Calculated properties

compound  symmetry  system  functional  remark  result  experiment
intermetallic Ti4FeAu3  P4/mmm, tetragonal  -  DFT (r2SCAN)  -  average DOS within approximately ±0.2 eV of the Fermi level 1.054 states/eV per atom  -
brownmillerite Sr2In2O5  Ima2  -1% uniaxial strain along [010]  SevenNet-0 (machine-learned potential)  -  volume per atom 16 Å³/atom  unstrained Sr2In2O5 (Ima2): volume 15.46 Å³/atom (diffraction)
ZrNa2SeO6  R-3, rhombohedral  biaxial ε∥ = +2%, (0001) plane  M06-HF  -  computed Eg (direct) 11.19 eV  -
potassium hexafluorouranate(IV) (K2UF6)  P-62m, hexagonal  -  TPSSh  -  volume per atom 16 Å³/atom  volume 15.49 Å³/atom (diffraction)
intermetallic Fe5Co3Ni6  Cm, monoclinic  -  PET-OMat-S (machine-learned potential)  -  bulk modulus 147 GPa  -
MgCdIn4Se8  R3m  -  PET-OMat-S (machine-learned potential)  -  volume per atom 27 Å³/atom  -
C8H7BrO2Ru  P-1, triclinic  -  DFT (LDA)  doubtful: the cell isn't fully relaxed  volume per atom 11 Å³/atom  volume 12.71 Å³/atom (298 K, diffraction)
Mo3Si4C7  R3m, rhombohedral  -  DFT (r2SCAN)  doubtful: the average over energy may be far from the value at the Fermi level itself, and can even change the other way  average DOS within approximately ±0.4 eV of the Fermi level 0.341 states/eV per atom  -
intermetallic NbRuCoGa  F-43m, cubic  in the unit cell of NbRuCoAl  WC  -  magnetization M 0.2 Bohr magnetons per atom  -
Mn2Fe2PdNi3  C2/m  -  HSEsol  -  average DOS within approximately ±0.4 eV of the Fermi level 0.350 states/eV per atom; max. atomic spin moment ms 4.044 Bohr magnetons  -
NiTa2O6  Cmmm  -  rMGGAC  not the ground state  max. atomic spin moment ms 1.729 Bohr magnetons  NiTa2O6 (P42/mnm): ordered moment 1.6 μB (for Ni, 1.5 K, neutron powder diffraction)
PbTlGeO3F  P-6m2, hexagonal  at 15 gigapascals  TM  -  volume per atom 16 Å³/atom  -